First-principles data

[r2SCAN] cubic Al₂₀ScV₂ (space group Fd-3m): E_form = -0.18 eV/atom
[r2SCAN+rVV10] tetragonal Ge₂LuPd₂ (space group I4/mmm): E_form = -0.75 eV/atom
[r2SCAN] tetragonal AlGe₂Rb₂Sc (space group P-4m2): E_form = -0.43 eV/atom
[r2SCAN+rVV10] cubic O₃PaRb (space group Fd-3m): E_form = -3.33 eV/atom
[r2SCAN+rVV10] Hf2As2S7 (space group Pm): E_form = -1.01 eV/atom
[r2SCAN] tetragonal Ho₂MgNi₂ (space group P4/mbm): E_form = -0.36 eV/atom
[r2SCAN+rVV10] alpha-germanium telluride: E_form = -0.04 eV/atom; vs measured: formation enthalpy = -0.169 eV/atom (298 K)
[r2SCAN+rVV10] rhombohedral NbO₆Re (space group R3): E_form = -2.19 eV/atom
[r2SCAN+rVV10] rhombohedral AgCl₆KPt (space group R3): E_form = -1.08 eV/atom
[r2SCAN] tetragonal Sb₂ThU (space group P4/mmm): E_form = -0.92 eV/atom
[PBEsol] monoclinic Ag₁₀PdSb (space group C2/m): E_form = -0.02 eV/atom
[r2SCAN] monoclinic Ge₂LaOs (space group P2₁/m): E_form = -0.61 eV/atom
[r2SCAN+rVV10] rock-salt lutetium monosulfide (space group Fm-3m): E_form = -2.12 eV/atom; vs measured: formation enthalpy = -416.6 kJ/mol (powder, 298 K, Knudsen effusion mass spectrometry with Gibbs-Duhem integration)
[LDA] CaBe2Ge2-type As₂NdNi₂: E_form = -0.90 eV/atom
[r2SCAN+rVV10] Li2HfBr6 (space group R-3): E_form = -1.68 eV/atom
[r2SCAN] Ni13Bi3As12 (space group R-3m): E_form = -0.23 eV/atom